Computed values

| crystal | space group | system | functional | remark | result | experiment |
|---|---|---|---|---|---|---|
| wittichenite (Cu3BiS3) | - | -1.2% (100) biaxial strain | HSE | - | calculated electronic band gap 1.4 eV | unstrained Cu3BiS3 (P212121): optical gap = 1.4 eV (direct forbidden Tauc fit, optical absorption) |
| 3R-molybdenum disulphide | R3m, rhombohedral | pressurized to 4 GPa | PET-MAD-S 1.6+D3(BJ) (machine-learned potential) | without LO-TO splitting | top zone-centre optical mode 447 cm^-1 | MoS2 (P63/mmc) at ambient pressure: highest zone-centre phonon = 470 cm⁻¹ (300 K, infrared reflectivity) |
| Ti3Co3SiGe2 | P-6, hexagonal | - | r2SCAN+rVV10 | - | DOS near EF (about ±0.4 eV) 0.615 states/eV per atom; spin polarisation of the electronic states near the Fermi level 3.35 %; maximum local spin moment 0.694 Bohr magnetons | - |
| HfZrSiTa | Pm, monoclinic | - | rVV10 | - | DOS near EF (about ±0.2 eV) 0.911 states/eV per atom | - |
| In2AlP2As | P-3m1, trigonal | - | PET-MAD-S 1.6 (machine-learned potential) | - | atomic volume 20 A^3/atom | - |
| CaCdO2 | P4/mmm, tetragonal | - | GGA-PBE | - | density 5.119 g cm⁻³; average nearest-neighbor distance ⟨dNN⟩ 2.290 Å; lattice parameter a 4.313 Å; unit cell dimension c 3.217 Å; mean bond length between the Cd site and its 4 nearest neighbours 2.157 Å | - |
| Cd2AsCl | P3m1, trigonal | pressurized to 6 GPa | PBE+D3(BJ) | without LO-TO splitting | top zone-centre optical mode 238 cm^-1 | - |
| CaSrSn2O6 | P4/mmm | at 3 GPa | TPSS | doubtful | directionally averaged hole effective mass (harmonic mean) 0.993 m_e | - |
| ordered PtSe1.5S0.5 | - | nanosheet | HSE06@PBE | - | ionization energy 6.2 eV | - |
| Li6ZnO4 | P42/nmc | +1.5% biaxial strain in the (001) plane, other dimensions held | PET-OMAD-S (machine-learned potential) | without LO-TO splitting | top zone-centre optical mode 667 cm^-1 | - |
| NiCu | Pm-3m, cubic | - | GGA-PBEsol | - | atomic volume 11 A^3/atom | - |
| ordered Si0.5Ge0.5 | P63/mmc, hexagonal | - | r2SCAN+SOC | - | calculated electronic band gap 0.0 eV | Si0.5Ge0.5 (alloy, amorphous): optical gap = 1.43 eV (film, hydrogenated a-Si,Ge:H, about 50 at.% Ge, magnetron sputtered, Tauc plot) |
| AuCl (gold monochloride) | P42/ncm, tetragonal | - | vdW-DF-C09 | - | lowest optical phonon frequency at Γ (imaginary shown as negative) 25.32 cm^-1 | - |
| ordered Sn0.5Ge0.5Si2N4 | Pm, monoclinic | - | PBE0@PBE | - | calculated smallest direct gap 4.877 eV | - |
| CuGaSTe | Aem2, orthorhombic | - | GGA-PBEsol | - | density 5.389 g cm⁻³; average nearest-neighbor distance ⟨dNN⟩ 2.378 Å; lattice parameter a 7.997 Å; unit-cell parameter b 7.967 Å; unit cell dimension c 11.33 Å | - |
| ordered Ge2.5Si0.5N4 | F-43m, cubic | +3% (111) biaxial strain | HSE06@PBE | - | calculated electronic band gap 2.4 eV | - |
| Ga2AlSb3 | I-4m2, tetragonal | - | WC | - | atomic volume 29 A^3/atom | - |
| NiAs-type chromium antimonide | - | pressurized to 10 GPa | LDA | - | net spin moment 1.0 Bohr magnetons per atom | - |
| ordered W0.5Mo0.5O3 | Fm-3m, cubic | under uniaxial strain of +1% in the [111] direction | TPSS | - | energy difference ΔE with respect to the unstrained lattice 0.784 meV/atom; uniaxial tensile stress (negative in compression) 1.814 GPa | - |
| SrPbAsBr | Pmm2 | - | PET-MAD-S 1.6+D3(BJ) (machine-learned potential) | - | lowest optical phonon frequency at Γ (imaginary shown as negative) -34.29 cm^-1 | - |
| CoNi | Pm-3m, cubic | - | r²SCAN | - | net spin moment 1.3 Bohr magnetons per atom | CoNi (alloy, Fm-3m): saturation moment per atom = 1.235 μB (magnetic induction) |
| MgZnO2 | P3m1 | +3% biaxial strain in the (0001) plane, other dimensions held | GGA-PBEsol | without LO-TO splitting | top zone-centre optical mode 491 cm^-1 | - |
| TiNbCo4 | F-43m, cubic | - | GGA-PBE | - | formation energy from the elements -0.2 eV per atom | - |
| AlB3N4 | P-4m2 | +3% biaxial strain in the (110) plane, other dimensions held | GGA-PBE | - | average electron effective mass 0.49 m_e | - |
| Hf2ZrNbO8 | P-4m2, tetragonal | -1% (110) biaxial strain | rev-vdW-DF2 | doubtful | DOS near EF (about ±0.4 eV) 0.259 states/eV per atom | - |
| CrFeNi2P2 | P-62m | +3% biaxial strain in the (0001) plane | GGA-PBE | - | lattice parameter a 5.991 Å; unit cell dimension c 6.741 Å; density 6.827 g cm⁻³; average nearest-neighbor distance ⟨dNN⟩ 2.308 Å; shortest Cr–neighbor distance in the first coordination shell 2.410 Å; longest Cr–X distance (X = first-shell neighbor) 2.719 Å | - |
| TiNb3Li4 | Im-3m, cubic | -1% (111) biaxial strain | MACE-MPA-0 (machine-learned potential) | without LO-TO splitting | top zone-centre optical mode 483 cm^-1 | - |
| NaNiO2 (sodium nickelate) | P21/c, monoclinic | - | AM05 | doubtful | DOS near EF (about ±0.2 eV) 0.286 states/eV per atom; spin polarisation of the electronic states near the Fermi level 92.35 % | - |
| ordered Ta0.5Nb0.5N | Imm2, orthorhombic | - | GGA-PBEsol | - | DOS near EF (about ±0.2 eV) 0.066 states/eV per atom | - |
| BaIr2B2 | I4/mmm, tetragonal | - | GGA-PBEsol | - | ρλ along the c-axis 37.06 10⁻¹⁶ Ω m² | - |
| KLaSiS4 | P21/m, monoclinic | +1.2% (001) biaxial strain | HSE06@PBE | - | calculated smallest direct gap 3.968 eV | - |
| Sc2ZrAs2S2 | Pmmm, orthorhombic | +1.5% (010) biaxial strain | SevenNet-l3i5 (machine-learned potential) | - | energy difference ΔE with respect to the unstrained lattice 5.492 meV/atom; average in-plane stress (σxx + σyy)/2 (tensile > 0) 2.636 GPa | - |